DFT results

[PBEsol+U] Ba2SrTi3O9 [Amm2, #38]: electron effective mass m* = 0.73 m_e
[GGA-PBEsol] NbMoAs2 [Pmm2, #25], +2% biaxial strain in the (010) plane: calculated band gap = 0.00 eV
[PBE+U] Eu6Ag23P [Fm-3m, #225]: net spin moment = 1.44 μ_B/atom
[GGA-PBE] NiFe2 [Fm-3m, #225]: electronic DOS in a window of about ±0.2 eV centered on the Fermi energy = 1.111 states/eV per atom, spin polarisation near the Fermi level = -75.72 %, largest atomic spin magnetic moment = 2.818 Bohr magnetons, stiffness matrix element C11 = 158.6 GPa, stiffness matrix element C12 = 125.8 GPa, stiffness matrix element C44 = -7.00 GPa
[r²SCAN] Fe9Pt2Ni [P4/mmm, #123]: net spin moment = 2.31 μ_B/atom
[GGA-PBE] GaAlAsSb [R3m], +0.8% biaxial strain in the (0001) plane: cell parameter a = 4.280 Å, unit cell dimension c = 20.68 Å, mass density = 4.453 g/cc, mean distance to the closest neighbouring atom = 2.551 Å, shortest Sb nearest-neighbour distance = 2.651 Å, longest Sb–X distance (X = first-shell neighbor) = 2.688 Å
[MACE-MPA-0 (machine-learned potential)] rosiaite-type SrSb2O6: V/N = 15.0 Å^3/atom [measured: volume 14.35 Å³/atom (294 K, diffraction)]
[SCAN] Au4InSb [F-43m, #216], at 4 GPa: V/N = 19.5 Å^3/atom
[optB88-vdW] WPtPd [Imm2]: electronic DOS in a window of about ±0.2 eV centered on the Fermi energy = 0.567 states/eV per atom, Fermi velocity averaged over the Fermi surface = 5.076 10⁵ m/s
[PW91] A15 Ta3Si [Pm-3n]: V/N = 16.8 Å^3/atom
[r²SCAN] B2 NiAl [Pm-3m, #221], at 8 GPa: calculated band gap = 0.00 eV [measured: NiAl (CsCl structure, Pm-3m) at ambient pressure: band gap 0 eV (metallic, no gap)]
[GGA-PBEsol] Ga7AlN8 [P3m1], +2% biaxial strain in the (0001) plane: V/N = 11.6 Å^3/atom
[GGA-PBEsol] MgAs2O6 [P-42_1m, #113] (remark: doubtful: the gap is so narrow that the bands may be crossed or inverted): calculated band gap = 0.14 eV
[LDA] MgGeSn2N4 [I-4]: electronic DOS in a window of about ±0.2 eV centered on the Fermi energy = 0.127 states/eV per atom
[PET-OMat-S (machine-learned potential)] Hg2TeS [Cm, #8]: V/N = 31.6 Å^3/atom
[GGA-PBEsol] CaTaVO6 [F-43m, #216]: mass density = 5.545 g/cc, mean distance to the closest neighbouring atom = 1.955 Å, cell parameter a = 7.610 Å, average distance from the V site to its 6 nearest neighbors = 1.849 Å
[MACE-MPA-0 (machine-learned potential)] cubic CsHgCl3 [Pm-3m], +1.5% uniaxial strain along [110], other dimensions held: frequency of the lowest Γ-point optical mode (negative values denote imaginary frequencies) = 32.59 cm^-1
[r²SCAN] TaGeSi [I4mm, #107], +1.5% biaxial strain in the (001) plane: electronic DOS in a window of about ±0.2 eV centered on the Fermi energy = 0.276 states/eV per atom, Fermi velocity averaged over the Fermi surface = 8.132 10⁵ m/s
[PBE+U] SrMnNiF7 [C2, #5]: formation energy per atom = -3.05 eV atom⁻¹
[r²SCAN+rVV10] Fe [Fm-3m, #225] (remark: doubtful): compression modulus = 323 GPa [measured: Fe (Im-3m): bulk modulus 167 GPa (298 K)]
[LDA] CoPt2Si6 [Immm, #71]: density of states at the Fermi level = 0.155 states/eV per atom
[PET-OMat-S (machine-learned potential)] Nb2CGe MAX phase [P6_3/mmc, #194]: frequency of the lowest Γ-point optical mode (negative values denote imaginary frequencies) = 91.46 cm^-1
[GGA-PBE] MgHfSi2O7 [C2, #5], -2.4% biaxial strain in the (010) plane: electron effective mass m* = 0.74 m_e
[PET-OMAD-S (machine-learned potential)] NbN [Fm-3m, #225] (remark: without LO-TO splitting): highest-frequency Γ mode without LO–TO splitting = 442 cm^-1
[Stillinger-Weber (force field)] Cd2SeTe [P3m1, #156] (remark: without LO-TO splitting): highest-frequency Γ mode without LO–TO splitting = 242 cm^-1
[LAK] tetrataenite (FeNi): V/N = 11.9 Å^3/atom [measured: volume 11.49 Å³/atom (diffraction)]
[r²SCAN] PtCo3Ti2Si2 [Pm, #6]: electronic DOS in a window of about ±0.2 eV centered on the Fermi energy = 0.730 states/eV per atom
[r²SCAN] SrZn2Sb2 [P-3m1, #164], +3% uniaxial strain along [11-20], other dimensions held (remark: doubtful): electronic DOS in a window of about ±0.2 eV centered on the Fermi energy = 0.025 states/eV per atom
[PET-OMat-S (machine-learned potential)] fluorite-type LuH2, -1% biaxial strain in the (001) plane (remark: without LO-TO splitting): highest-frequency Γ mode without LO–TO splitting = 1196 cm^-1 [measured: unstrained LuH2 (Fm-3m): highest zone-centre phonon 1200 cm⁻¹ (powder, Raman spectroscopy)]
[rVV10] Ge4SSe2Te [Pm, #6], +2.25% biaxial strain in the (001) plane: V/N = 26.6 Å^3/atom
[r²SCAN] BaCaZr2O6 [Fm-3m, #225]: V/N = 14.4 Å^3/atom
[r²SCAN+D3(BJ)] GeS2 [P42/nmc] (remark: doubtful: it includes the strain energy of another functional's geometry): ΔE relative to I-42d = 26.40 meV/atom